First-principles data

## SnZn₂Ti₃ (space group P4/mmm, tetragonal)
HSE06 results
lowest q = 0 optical phonon frequency ν_opt (minus sign if imaginary): 84.08 cm-1

## PbMnRb₂S₄ (space group I4̄2m, tetragonal)
HSE06 results
remark: not the ground state
volume: 28.1 Å³/atom

## Mo₃Zr₃N₄ (space group R32, rhombohedral)
HSE06 results
DOS near EF (about ±0.2 eV): 0.385 states/eV per atom

## AgCuGeS₂Te (space group Cm, monoclinic)
GGA-PBEsol results
ΘD (elastic): 243.5 K

## NbTa₄VC₆ (space group P3̄m1, trigonal)
HISS results
DOS near EF (about ±0.4 eV): 0.258 states/eV per atom

## MoV (space group Pm3̄m, cubic)
PET-OMAD-S (machine-learned potential) results
remark: without LO-TO splitting
highest-frequency Γ mode without LO–TO splitting: 301 cm-1

## AuK₅I₂Br₂ (space group Cm, monoclinic)
GGA-PBEsol results
conduction-band effective mass: 0.89 m₀

## CoSbS (space group Pca2₁, orthorhombic)
SCAN0 results
volume: 16.4 Å³/atom
measured: CoSbS (Pmn21): volume = 17.15 Å³/atom (diffraction)

## AgCd₃Ca₈ (space group P422, tetragonal), with the lattice vectors of Ca₈Zn₃Ag
r²SCAN results
remark: without LO-TO splitting
highest-frequency Γ mode without LO–TO splitting: 181 cm-1

## ferroelectric NbLiO₃ (space group R3c, rhombohedral), biaxial ε∥ = -0.5%, (112̄0) plane
DD-r2SCANH results
calculated electronic band gap: 5.83 eV
measured: unstrained NbLiO3 (trigonal, R3c): band gap = 4.0 eV

## CuMoV₂ (space group P4/mmm, tetragonal)
HSE06 results
heat of formation: 0.10 eV/atom

## InGaSe2 (space group P3m1), at 2 GPa
r2SCAN+D3(BJ) results
volume: 25.4 Å³/atom

## ordered GaSBr₀.₅I₀.₅ (space group Pmm2, orthorhombic)
HSE06+D3(BJ) results
lowest q = 0 optical phonon frequency ν_opt (minus sign if imaginary): 53.83 cm-1

## Bi₂O₂Te (space group I4/mmm, tetragonal)
GGA-PBEsol results
lowest q = 0 optical phonon frequency ν_opt (minus sign if imaginary): 53.68 cm-1

## Al₄CdAs₄S (space group R3m, rhombohedral)
mTASK results
direction-averaged hole mass mh (harmonic mean): 0.396 m₀

## PdPtNi₂V₂ (space group Pmm2, orthorhombic), -1.5% biaxial strain in (100), no Poisson relaxation
GGA-PBEsol results
DOS near EF (about ±0.2 eV): 0.813 states/eV per atom
energy relative to the unstrained structure: 10.39 meV/atom
mean in-plane stress (negative in compression): -9.231 GPa